According to r²SCAN, SrRuPF (P4/nmm, tetragonal) has a lattice constant a of 4.030 Å, a lattice constant c of 8.607 Å, a density of 5.669 g/cm³, a mean distance to the nearest neighbour of 2.395 Å and a shortest distance between two atoms of 2.326 Å.

According to PBEsol, a 2D slab of Hf6Zr2Ti2Se19Cl has a lattice constant a of 7.326 Å, a lattice constant b of 15.96 Å and a height between the outermost atoms of 3.325 Å.

According to PBEsol, Bi replacing Ag (Bi_{Ag}) in Co2AgS4 (I4_1/amd, tetragonal) (1 in every 4 substituted) has a lattice constant a of 6.860 Å, a lattice constant c of 9.740 Å, a mean distance from the doped site to its 4 nearest neighbours of 2.575 Å and a change in volume per atom of 3.830 %.

According to r²SCAN, Sc5Rh4Sn (P4/mmm, tetragonal) has a lattice constant a of 3.171 Å, a lattice constant c of 17.73 Å, a density of 7.032 g/cm³, a mean distance to the nearest neighbour of 2.815 Å and a shortest distance between two atoms of 2.772 Å.

According to rev-vdW-DF2, Ga3AlSe2S2 (Cm, monoclinic) has a lattice constant a of 6.387 Å, a lattice constant b of 3.689 Å, a lattice constant c of 15.84 Å, a density of 4.078 g/cm³, a mean distance to the nearest neighbour of 2.411 Å and a mean distance from Al to its 4 nearest neighbours of 2.386 Å.

At the r²SCAN level, Ti substituting for Zn in chalcopyrite ZnSnP2 (I-42d) (1 in 8) shows a lattice constant a of 5.672 Å, a lattice constant c of 11.36 Å, a mean distance from the doped site to its 4 nearest neighbours of 2.450 Å and a change in volume per atom of 1.145 %.

As measured, Ag (P63/mmc) has a = 2.93, c = 4.79 Å (diffraction). As measured, Ag (phase not stated) has a density of 10600 kg/m³ (100 K). According to r²SCAN, hcp Ag (P63/mmc) has a lattice constant a of 2.903 Å, a lattice constant c of 4.753 Å, a density of 10.33 g/cm³, a mean distance to the nearest neighbour of 2.903 Å and a shortest distance between two atoms of 2.903 Å.

At the r²SCAN level, Pt replacing Ni (Pt_{Ni}) in Heusler LiNi2Ge (1 in every 16 substituted) shows a lattice constant a of 5.648 Å, a mean distance from the doped site to its 8 nearest neighbours of 2.512 Å and a change in volume per atom of 1.713 %.

According to HSE06, Li3BrI2 (Imm2, orthorhombic) has a lattice constant a of 4.406 Å, a lattice constant b of 13.23 Å, a lattice constant c of 6.195 Å, a density of 3.260 g/cm³, a mean distance to the nearest neighbour of 2.618 Å and a shortest distance between two atoms of 2.538 Å.

According to PBEsol, Mg substituting for Bi (11-fold site) in Au4AgIn3Bi2 (P3m1) (1 in 6) has a lattice constant a of 4.582 Å, a lattice constant c of 12.66 Å, a mean distance from the doped site to its 11 nearest neighbours of 2.834 Å and a change in volume per atom of -2.703 %.

At the HSE06 level, vanadium replacing Si in Na2CdSiSe4 (I-4, tetragonal) (1 in every 4 substituted) shows a lattice constant a of 6.568 Å, a lattice constant c of 10.57 Å, a mean distance from the doped site to its 4 nearest neighbours of 2.333 Å and a change in volume per atom of 1.017 %.

When LuB2C (Pbam) is measured, a = 6.743 Å (single-crystal and powder X-ray diffraction, on the paper's own axes). At the r²SCAN level, LuB2C (Pbam, orthorhombic) shows a lattice constant a of 6.667 Å, a lattice constant b of 6.768 Å, a lattice constant c of 3.576 Å, a density of 8.587 g/cm³, a mean distance to the nearest neighbour of 1.827 Å and a shortest distance between two atoms of 1.593 Å.

At the PBEsol level, vanadium replacing La in A-La2O3 (1 in every 18 substituted) shows a lattice constant a of 3.874 Å, a lattice constant c of 6.099 Å, a mean distance from the doped site to its 7 nearest neighbours of 2.527 Å and a change in volume per atom of -0.700 %.

According to r2SCAN+rVV10, SnGe6Se3Te4 (Cm, monoclinic) has a lattice constant a of 7.111 Å, a lattice constant b of 4.105 Å and a lattice constant c of 25.00 Å.

According to r²SCAN, Sr10Si10O (C2/m) has a lattice constant a of 18.52 Å, a lattice constant b of 12.87 Å and a lattice constant c of 4.839 Å.

According to r²SCAN, Ag8Cu (R-3, rhombohedral) has a lattice constant a of 4.973 Å, a lattice constant c of 21.05 Å, a density of 10.24 g/cm³, a mean distance to the nearest neighbour of 2.833 Å and a shortest distance between two atoms of 2.829 Å.